First-principles data

In the lab, HgSe (F-43m) shows a highest zone-centre phonon of 133 cm⁻¹ (90 K, Raman scattering). r2SCAN gives cinnabar-type mercuric selenide (remark: without LO-TO splitting) a highest Γ-point phonon frequency of 226 cm^-1.
Measurements on Zn2SnO4 (inverse spinel, Fd-3m) find a highest zone-centre phonon of 667 cm⁻¹ (ceramic, 300 K, Raman spectroscopy). PBEsol gives zinc orthostannate (#121) (remark: without LO-TO splitting) a highest Γ-point phonon frequency of 651 cm^-1.
HSE06 predicts that Al3BN2P2 (#115) (+2.4% biaxial strain in the (001) plane, other dimensions held) (remark: without LO-TO splitting) has a highest Γ-point phonon frequency of 711 cm^-1.
PET-OMAD-S (machine-learned potential) gives the Mg-Y-Cu compound MgYCu2 (#194) (remark: without LO-TO splitting) a highest Γ-point phonon frequency of 268 cm^-1.
SevenNet-l3i5 (machine-learned potential) predicts that the bismuth tin arsenide Bi2Sn3As6 (#160) (remark: without LO-TO splitting) has a highest Γ-point phonon frequency of 166 cm^-1.
MACE-MPA-0 (machine-learned potential) predicts that Cs3TaS2Se2 (#42) (+1% biaxial strain in the (001) plane) (remark: without LO-TO splitting) has a highest Γ-point phonon frequency of 404 cm^-1.
PBEsol gives the Sc-Cu-In compound ScCu2In (#225) (on the lattice of GdCu2In) (remark: without LO-TO splitting) a highest Γ-point phonon frequency of 187 cm^-1.
PET-OMat-S (machine-learned potential) predicts that LaAlPAs (#8) (remark: without LO-TO splitting) has a highest Γ-point phonon frequency of 431 cm^-1.
r2SCAN gives GaGe2Sb (I-42d) (at 4.5 GPa) (remark: without LO-TO splitting) a highest Γ-point phonon frequency of 301 cm^-1.
PBEsol gives germanium carbide (#166) (-0.5% biaxial strain in the (0001) plane) (remark: without LO-TO splitting) a highest Γ-point phonon frequency of 956 cm^-1.
HISS predicts that the scandium gold silicide ScAu2Si2 (#139) (remark: without LO-TO splitting) has a highest Γ-point phonon frequency of 559 cm^-1.
PET-OMAD-S (machine-learned potential) gives the rubidium sodium phosphide Rb2NaP (#194) (remark: without LO-TO splitting) a highest Γ-point phonon frequency of 169 cm^-1.
WC predicts that the magnesium cadmium selenide MgCd2Se3 (#36) (remark: without LO-TO splitting) has a highest Γ-point phonon frequency of 290 cm^-1.
Experiment gives unstrained Bi2Se2Te (rhombohedral tetradymite-type, R-3m) a highest zone-centre phonon of 159 cm⁻¹ (300 K, polarised micro-Raman). r2SCAN+D3(BJ) predicts that skippenite (Bi2Se2Te) (#166) (+0.75% biaxial strain in the (0001) plane) (remark: without LO-TO splitting) has a highest Γ-point phonon frequency of 169 cm^-1.
PBEsol predicts that ordered HfGa0.5Al0.5 (#225) (remark: without LO-TO splitting) has a highest Γ-point phonon frequency of 242 cm^-1.
LDA predicts that zirconium trialuminide (#221) (at 12 GPa) (remark: without LO-TO splitting) has a highest Γ-point phonon frequency of 385 cm^-1.
SevenNet-l3i5 (machine-learned potential) predicts that MgLa3Y2 (P4/mmm) (remark: without LO-TO splitting) has a highest Γ-point phonon frequency of 164 cm^-1.
PET-OMat-S+D3(BJ) (machine-learned potential) gives Bi2S2Se (#166) (+0.8% uniaxial strain along [1-100]) (remark: without LO-TO splitting) a highest Γ-point phonon frequency of 256 cm^-1.
GFN1-xTB (tight binding) predicts that GaAl2BP4 (#156) (remark: without LO-TO splitting) has a highest Γ-point phonon frequency of 624 cm^-1.
PET-OMat-S (machine-learned potential) predicts that the Ti-Ni-In compound TiNiIn5 (#123) (remark: without LO-TO splitting) has a highest Γ-point phonon frequency of 184 cm^-1.
r2SCAN predicts that ZnIn4As4Se (#160) (remark: without LO-TO splitting) has a highest Γ-point phonon frequency of 248 cm^-1.
PBEsol predicts that the tin lead silicide SnPbSi (#156) (remark: without LO-TO splitting) has a highest Γ-point phonon frequency of 416 cm^-1.
In experiments on unstrained GaN (P63mc), the highest zone-centre phonon is 692 cm⁻¹ (300 K, inelastic x-ray scattering). HSE06 gives α-gallium(III) nitride (+2% biaxial strain in the (10-10) plane) (remark: without LO-TO splitting) a highest Γ-point phonon frequency of 675 cm^-1.
HSEsol gives the Zn-Al compound Zn3Al (#139) (remark: without LO-TO splitting) a highest Γ-point phonon frequency of 239 cm^-1.
HSE06 gives PdAu2Sn4 (R-3m) (+3% uniaxial strain along [0001]) (remark: without LO-TO splitting) a highest Γ-point phonon frequency of 159 cm^-1.
r2SCAN gives Cd2Si2BiAs3 (#5) (remark: without LO-TO splitting) a highest Γ-point phonon frequency of 365 cm^-1.
Measurements on ZrS2 (P-3m1) find a highest zone-centre phonon of 335 cm⁻¹ (Raman at room temperature). rVV10 gives ZrS2 (R-3m) (remark: without LO-TO splitting) a highest Γ-point phonon frequency of 311 cm^-1.
In experiments on unstrained ZnGeN2 (Pna21), the highest zone-centre phonon is 785.9 cm⁻¹ (single crystal, polarized micro-Raman). r2SCAN predicts that orthorhombic ZnGeN2 (Pna21) (+2% uniaxial strain along [100], other dimensions held) (remark: without LO-TO splitting) has a highest Γ-point phonon frequency of 771 cm^-1.
MACE-MPA-0 (machine-learned potential) predicts that HfSn3S5Se3 (#160) (remark: without LO-TO splitting) has a highest Γ-point phonon frequency of 305 cm^-1.
PBEsol gives CaAlSnH (P3m1) (remark: without LO-TO splitting) a highest Γ-point phonon frequency of 1305 cm^-1.
MACE-MPA-0 (machine-learned potential) predicts that ordered Sn0.8Ge0.2Te (#166) (remark: without LO-TO splitting) has a highest Γ-point phonon frequency of 139 cm^-1.
r2SCAN gives the Co-Pt compound CoPt3 (#12) (+3.6% biaxial strain in the (001) plane, other dimensions held) (remark: without LO-TO splitting) a highest Γ-point phonon frequency of 166 cm^-1.